{"formula": "Rb2ReI6", "sg": "Fm-3m", "xc": "TASK", "remark": "not the ground state", "net spin moment [Bohr magnetons per atom]": 0.33}
{"formula": "Ti4CuZn", "case": "(110)-oriented film, t ≈ 10 Å, outermost Cu atoms replaced with Ni", "xc": "PBEsol", "net spin moment [Bohr magnetons per atom]": 0.19}
{"formula": "Na2Li3RuO4", "sg": "C2", "xc": "HSE06", "net spin moment [Bohr magnetons per atom]": 0.30}
{"formula": "Mn3Ir(111) slab", "sg": "Pm-3m", "case": "8.2 Å thick film", "xc": "r2SCAN", "remark": "doubtful", "net spin moment [Bohr magnetons per atom]": 3.32}
{"formula": "MoTlOCl4", "sg": "C2", "xc": "MS-PBEl", "net spin moment [Bohr magnetons per atom]": 0.14}
{"formula": "Fe5PtPdNi3(110) slab", "sg": "P4mm", "case": "3.7 Å thick film", "xc": "PBEsol", "net spin moment [Bohr magnetons per atom]": 1.80}
{"formula": "CuTa2O6", "sg": "P-1", "case": "(001) surface, 5.9 Å film", "xc": "PBEsol", "remark": "not the ground state", "net spin moment [Bohr magnetons per atom]": 0.11}
{"formula": "CoNi2Zn(100) slab", "sg": "I4/mmm", "case": "7.1 Å thick film", "xc": "SOGGA", "net spin moment [Bohr magnetons per atom]": 0.64}
{"formula": "YTiGe(100) slab", "sg": "I4/mmm", "case": "4.0 Å thick film", "xc": "PBEsol", "net spin moment [Bohr magnetons per atom]": 0.42}
{"formula": "KIrF6", "sg": "R-3m", "case": "(11-20) surface, 3.8 Å film", "xc": "HISS", "net spin moment [Bohr magnetons per atom]": 0.25}
{"formula": "Mn2CoGe", "sg": "F-43m", "xc": "vdW-DF2", "remark": "doubtful", "net spin moment [Bohr magnetons per atom]": 0.75, "experiment": "saturation moment per atom 0.7475 μB (polycrystal, 5 K, SQUID)"}
{"formula": "Pt6Ni5P", "sg": "Immm", "xc": "HSE06", "net spin moment [Bohr magnetons per atom]": 0.58}
{"formula": "CoCu2Al3(11-20) slab", "sg": "P3m1", "case": "6.8 Å thick film", "xc": "vdW-DF-cx", "net spin moment [Bohr magnetons per atom]": 0.14}
{"formula": "Mn2Rh2CoIrSi2", "sg": "P-4m2", "xc": "r2SCAN+rVV10", "net spin moment [Bohr magnetons per atom]": 1.25}
{"formula": "FeCoNi2", "sg": "P-3m1", "case": "(10-10) surface, 8.5 Å film", "xc": "PBEsol", "net spin moment [Bohr magnetons per atom]": 1.43}
{"formula": "Ti2Co3Pt3", "sg": "R-3m", "xc": "PBEsol", "net spin moment [Bohr magnetons per atom]": 0.33}
{"formula": "Fe4Ni5", "case": "(100)-oriented film, ≈11-Å-thick layer, film plane {110} in the underlying cubic frame, outermost Fe exchanged for Co", "xc": "HSE06", "net spin moment [Bohr magnetons per atom]": 1.75}
{"formula": "AlB2-type CrB2(10-11) slab", "sg": "P6/mmm", "case": "9.6 Å thick film", "xc": "TM", "net spin moment [Bohr magnetons per atom]": 0.00}
{"formula": "MnFe2Ni3", "sg": "Amm2", "case": "(010) surface, 5.2 Å film", "xc": "HISS", "net spin moment [Bohr magnetons per atom]": 2.19}
{"formula": "MnS2", "sg": "P63mc", "xc": "LDA", "net spin moment [Bohr magnetons per atom]": 0.88}
{"formula": "FePtNi2", "sg": "I4/mmm", "xc": "BEEF-vdW", "net spin moment [Bohr magnetons per atom]": 1.13}
{"formula": "NiV2O6", "sg": "Amm2", "xc": "HSE06", "net spin moment [Bohr magnetons per atom]": 0.22}
{"formula": "ScFeO3", "sg": "Pnma", "xc": "HSE06", "net spin moment [Bohr magnetons per atom]": 1.00}
{"formula": "CrPO5", "sg": "P4/n", "xc": "optPBE-vdW", "net spin moment [Bohr magnetons per atom]": 0.14}